Ta₂As (P6̄2m) | PET-MAD-S 1.6 (machine-learned potential) | volume: 16.6 Å³ per atom
FeB-type titanium monosilicide (Pnma) | DFT (PBEsol) | volume: 14.5 Å³ per atom
t-hafnium oxide | DFT (r2SCAN) | volume: 10.9 Å³ per atom; vs lab value: HfO2 (P21/c): volume = 11.53 Å³/atom (diffraction)
Al₂In₃P₂Sb₃ (R3m), +3% isotropic strain within the (0001) plane | GAM | volume: 31.8 Å³ per atom
ZrHfSe₂Te₂ (P3̄m1), -0.5% isotropic strain within the (0001) plane | rVV10 | volume: 28.3 Å³ per atom
Ag3PS4 (P-43m) | PET-MAD-S 1.6 (machine-learned potential) | volume: 21.9 Å³ per atom; vs lab value: Ag3PS4 (Pmn21): volume = 21.32 Å³/atom (diffraction)
InCsS₂ (R3̄m) | DFT (r2SCAN) | volume: 27.1 Å³ per atom
LaInCu2O4 (P-3m1) | AM05 | volume: 16.2 Å³ per atom
Na3AuC4N4 (R3c) | r2SCAN0 | volume: 16.2 Å³ per atom
InGaS2Se (Cm) | hybrid DFT (HSE06) | volume: 25.6 Å³ per atom
perovskite yttrium scandate | SCAN+rVV10 | volume: 12.2 Å³ per atom
Sr2Hg2PAs (P-6m2) | vdW-DF-C09 | volume: 25.2 Å³ per atom
MoSrF₆ (I4/m), +2% strain applied along the [110] axis | DFT (PBEsol) | volume: 20.9 Å³ per atom
TiVSi (P4/nmm), +1% uniaxial strain along [100] | AM05 | volume: 14.0 Å³ per atom
MoNb₇ (I4/mmm) | DFT (PBEsol) | volume: 17.2 Å³ per atom
Sc4PS4 (I4/m) | SCAN | volume: 19.8 Å³ per atom
ordered GeS₀.₅Te₀.₅ (Cm), +1% isotropic strain within the (001) plane | DFT (LDA) | volume: 22.7 Å³ per atom
GaPGeS (P3m1) | HSE06+D3(BJ) | volume: 20.9 Å³ per atom
ZnSn₄Te₅ (I4) | PET-OMat-S (machine-learned potential) | volume: 31.6 Å³ per atom
MnScAsO (P4/nmm), +1% isotropic strain within the (001) plane | r2SCAN+rVV10 | volume: 15.1 Å³ per atom
PbAuNaSe₂ (P2/c) | DFT (PBEsol) | volume: 26.7 Å³ per atom
InGaSe2 (P21/m) | hybrid DFT (HSE06) | volume: 32.1 Å³ per atom
Cd₃CaO₄ (Pm3̄m) | MACE-MPA-0 (machine-learned potential) | volume: 13.7 Å³ per atom
Nb₂TaZrGe₂ (P4mm) | PET-OMat-S (machine-learned potential) | volume: 18.1 Å³ per atom
Al₂InScN₄ (P4̄m2), -2.4% isotropic strain within the (100) plane | PET-MAD-S 1.6 (machine-learned potential) | volume: 12.2 Å³ per atom
InCu₂Rh (P4/mmm) | hybrid DFT (HSE06) | volume: 14.4 Å³ per atom
Al₂InAs₃ (Imm2), -1.2% isotropic strain within the (001) plane | hybrid DFT (HSE06) | volume: 24.2 Å³ per atom
4H-gallium selenide, -2% strain applied along the [11̄00] axis | r2SCAN+D3(BJ) | volume: 24.3 Å³ per atom; vs lab value: unstrained GaSe (P63mc): volume = 24.41 Å³/atom (diffraction)
MnSrCs₂I₄Br₂ (I4/mmm) | HSEsol | volume: 41.0 Å³ per atom
Ir₂SbAsSe₂ (P2₁) | MACE-MPA-0 (machine-learned potential) | volume: 19.3 Å³ per atom
GaIn₂P₂As (I4̄m2) | PET-MAD-S 1.6+D3(BJ) (machine-learned potential) | volume: 24.3 Å³ per atom
Sc3InN4 (P4/mmm) | DFT (LDA) | volume: 11.3 Å³ per atom